rhombohedral YAlN2 [R-3m] by rev-vdW-DF2 → volume 11.6 Å³ per atom
rhombohedral BaAg2Ga [R-3m], biaxial ε∥ = +0.5%, (0001) plane by PET-MAD-S 1.6 (machine-learned potential) → volume 26.5 Å³ per atom
hexagonal Hf5Si3 [P6_3/mcm] by SevenNet-l3i5 (machine-learned potential) → volume 18.6 Å³ per atom
hexagonal CaLi9Co2 [P6/mmm] by PET-OMat-S (machine-learned potential) → volume 17.7 Å³ per atom
orthorhombic Pt3PdZn4 [Pmm2] by SevenNet-l3i5 (machine-learned potential) → volume 14.9 Å³ per atom
orthorhombic Pb2ScSbO6 [Amm2] by SevenNet-l3i5+D3(BJ) (machine-learned potential) → volume 13.6 Å³ per atom
ZnGeO3 ilmenite, at 4.5 gigapascals by DFT-LDA → volume 9.5 Å³ per atom
S [P3221] by PET-MAD-S 1.6+D3(BJ) (machine-learned potential) → volume 25.0 Å³ per atom [experimental value: S (Fddd): volume 25.76 Å³/atom (298 K, diffraction)]
low cristobalite (SiO2) by MACE-MPA-0 (machine-learned potential) → volume 15.5 Å³ per atom [experimental value: volume 14.35 Å³/atom (diffraction)]
orthorhombic NaBr [Cmcm] by PET-OMAD-S (machine-learned potential) → volume 27.7 Å³ per atom [experimental value: NaBr (Fm-3m): volume 26.65 Å³/atom (305 K, diffraction)]
orthorhombic WMo [Cmmm] by DFT (PBE) → volume 15.9 Å³ per atom
tetragonal FePd6Au [P4/mmm] by DFT (PBE) → volume 15.4 Å³ per atom
monoclinic Sc4AlN5 [C2/m] by DFT (PBE) → volume 11.0 Å³ per atom
Ru4Ge3C [R3], +1.5% uniaxial strain along [0001] by DFT (PBE) → volume 14.0 Å³ per atom
trigonal GaAlN2 [P3m1], biaxial ε∥ = -0.75%, (0001) plane by MACE-MPA-0+D3(BJ) (machine-learned potential) → volume 10.8 Å³ per atom
trigonal PtNi7Si4 [P-3m1], at 5 gigapascals by SevenNet-0 (machine-learned potential) → volume 11.2 Å³ per atom
rhombohedral Cr2AlNbSe6 [R3], biaxial ε∥ = +0.75%, (0001) plane by PET-OMat-S (machine-learned potential) → volume 21.1 Å³ per atom
orthorhombic IrRh [Pmm2] by DFT (PBE) → volume 14.3 Å³ per atom
α-Ga2O3, biaxial ε∥ = +3%, (0001) plane by GFN1-xTB (tight binding) → volume 10.8 Å³ per atom [experimental value: unstrained Ga2O3 (C2/m): volume 10.44 Å³/atom (273 K, diffraction)]
tetragonal TaP [I4_1md], under uniaxial strain of -1.6% in the [100] direction by DFT (PBEsol) → volume 15.4 Å³ per atom
cubic AlGaAs2 [F-43m] by DFT (PBEsol) → volume 22.8 Å³ per atom
tetragonal Mn2Ag3Ni3 [P-4m2] by DFT-LDA → volume 12.9 Å³ per atom
cuprite (Cu2O), under uniaxial strain of -1.5% in the [111] direction by rigid-ion Morse (force field) → volume 12.9 Å³ per atom [experimental value: unstrained Cu2O (Pn-3m): volume 12.96 Å³/atom (diffraction)]
hexagonal Ni4SiGe [P-6m2] by r2SCAN meta-GGA → volume 11.1 Å³ per atom
orthorhombic MnNbS4 [Amm2], biaxial ε∥ = +1.6%, (100) plane by rev-vdW-DF2 → volume 18.4 Å³ per atom
tetragonal VNbCN [P4/mmm] by DFT (PBE) → volume 10.0 Å³ per atom
cubic MnRhHg2 [Fm-3m], at 3 gigapascals by PET-OMat-S (machine-learned potential) → volume 17.1 Å³ per atom
tetragonal Sn5SSeTe3 [I4mm], biaxial ε∥ = +3%, (110) plane by DFT (PBE) → volume 32.5 Å³ per atom
Cu2S [Pn-3m] by r2SCAN meta-GGA → volume 19.7 Å³ per atom [experimental value: Cu2S (P43212): volume 15.02 Å³/atom (diffraction)]
nevskite (BiSe), biaxial ε∥ = -1.6%, (0001) plane by SevenNet-l3i5+D3(BJ) (machine-learned potential) → volume 28.9 Å³ per atom [experimental value: unstrained BiSe (Fm-3m): volume 26.87 Å³/atom (diffraction)]
hexagonal In2GaAlSe6 [P-6m2] by DFT (PBE) → volume 25.5 Å³ per atom
orthorhombic GeSi3O8 [Pmmm], under uniaxial strain of -1.5% in the [001] direction by rigid-ion Morse (force field) → volume 8.5 Å³ per atom